Calculated properties

Compound & Symmetry & Functional & Remark & Calculated energy band gap [eV] & measured \\
\hline
BTe & C2/m & HSE06 & - & 2.44 & - \\
MgGeO3 & Pnma & HSE06 & - & 4.70 & MgGeO3 (Pbca): optical gap = 5.68 eV (polycrystal, 295 K, diffuse reflectance) \\
MgSnN2 & Pna21 & HSE06 & - & 2.30 & MgSnN2 (alloy, Fm-3m): band gap = 2.3 eV \\
BiMg3Al5Te9 & Pm & HSE06 & - & 1.29 & - \\
MoZn4In8Sn3P15O & Pm & HSE06 & - & 0.12 & - \\
GdLu2H3O3 & Imm2 & HSE06 & - & 4.84 & - \\
Sr7Mg5Cd12As16 & P-3m1 & r2SCAN+rVV10 & - & 0.85 & - \\
HgAl2SiSe4S2 & P-4 & r2SCAN+rVV10 & - & 1.70 & - \\
NpZrN2 & R-3m & r2SCAN & - & 0.00 & - \\
PbGa2S4 & Fddd & HSE06 & - & 3.19 & band gap = 2.38 eV (orthorhombic) \\
WMoO6 & P-1 & HSE06 & - & 3.19 & - \\
Ba2RuO3 & Immm & r2SCAN & - & 0.39 & - \\
CHP & R3m & HSE06 & - & 3.86 & - \\
TlB3O5 & P212121 & G0W0 with spin-orbit coupling & - & 6.54 & - \\
AgIn(SO4)2 & C2/m & r2SCANh & - & 4.01 & - \\
CsSmS2 & P63/mmc & HSE06 & 4f levels left out & 3.10 & - \\
La9Gd3OCl34 & Pm & HSE06 & - & 5.39 & - \\
HgZn3O4 & C2 & DD-r2SCANH with spin-orbit coupling & - & 2.69 & - \\
Rb2ZnBeFeTe4 & I222 & HSE06 & - & 2.53 & - \\
Nd3GdAl4O12 & Pm & HSE06 & 4f levels left out & 5.59 & - \\
MgZnTaN3 & Cc & HSE06 & - & 4.00 & - \\
SrMgS2 & R-3m & HSE06 & - & 3.57 & - \\
AgBe4Au7O16 & C2/m & DD-r2SCANH with spin-orbit coupling & - & 2.26 & - \\
Os4GeSi7 & Cc & HSE06 & - & 1.11 & - \\